Simulation summary

DFT (PBE) predicts that Co$_3$Sn$_2$S$_2$ (R$\bar{3}$m) (moments aligned ferromagnetically) has a density of states within about 0.4 eV of the Fermi level of 0.508 states/eV per atom, a spin polarisation near the Fermi level of 23.25 % and a largest spin moment on one atom of 0.341 μB. As measured, Co3Sn2S2 (rhombohedral shandite, R-3m) has an ordered moment of 0.3 μB (for Co, earlier transport measurements as cited).